M06-2X gives tetragonal Ge9C (No. 82) a calculated band gap of 3.07 eV.
PBEsol+DMFT predicts that orthorhombic Co6Fe3Al2In (No. 71) has a largest lasting moment of a d shell in the paramagnet of 2.564 μB and a largest instantaneous moment of a d shell of 2.771 μB.
optB88-vdW gives tetragonal V5W3Pd4 (No. 107) (ordered I4mm structure with 33% unlike-atom pairs) (remark: doubtful: it includes the strain energy of another functional's geometry) an energy relative to the I4mm order with 50% unlike pairs of -27.86 meV/atom.
SCAN0 predicts that monoclinic C24H28N2O4 (No. 15) (at 2 gigapascals) has a calculated smallest direct gap of 2.990 eV.
HISS predicts that FeCo3Pt (P21/m) (+1.5% biaxial strain in the (001) plane, other dimensions held) has a calculated band gap of 0.00 eV.
optB88-vdW predicts that tetragonal Sc5Co4Ga (No. 123) has a density of states within about 0.2 eV of the Fermi level of 0.542 states/eV per atom, a spin polarisation near the Fermi level of 16.13 % and a largest spin moment on one atom of 0.447 μB.
DFT (PBEsol) predicts that Zn2SiO4-V (No. 74) (under biaxial strain of -3.6% in the (100) plane, other dimensions fixed) has a mean electron mass of 0.33 m_e.
WC predicts that rhombohedral Y4Ti3O12 (No. 148) (same cell size and shape as La4Ti3O12) has a calculated smallest direct gap of 2.622 eV.
DFT-LDA gives cubic CrCo3 (No. 221) an energy of formation of -0.04 eV/atom.
DFT (PBEsol) gives SrAg2BiF8 (P-1) an energy of formation of -2.18 eV/atom.
r2SCAN meta-GGA predicts that V3Cr5 (Cmmm) has a density of states within about 0.2 eV of the Fermi level of 0.582 states/eV per atom.
DFT (PBEsol) gives Sr3PtAl2InSn2 (Amm2) a volume of 25.2 Å³/atom.
DFT-LDA predicts that V (Im-3m) has a calculated band gap of 0.00 eV. Experimentally, V (Im-3m) has a band gap of 0 eV (a metal, no gap).
DFT-LDA predicts that Cu2MoBr6 (R-3) (on the lattice of Cu2MoCl6) has a density of states within about 0.2 eV of the Fermi level of 0.411 states/eV per atom, a spin polarisation near the Fermi level of 95.24 % and a largest spin moment on one atom of 1.583 μB.
DFT (PBEsol) predicts that trigonal Ge2Sn4Se5Te (No. 156) has a lattice constant a of 4.143 Å, a lattice constant c of 20.48 Å, a density of 6.233 g/cm³ and a mean distance to the nearest neighbour of 2.868 Å.
DFT-LDA gives hexagonal N (No. 194) a calculated band gap of 6.27 eV. Measurements on N2 (Pa-3) find an optical gap of 8.5 eV (film, 6 K, VUV absorption).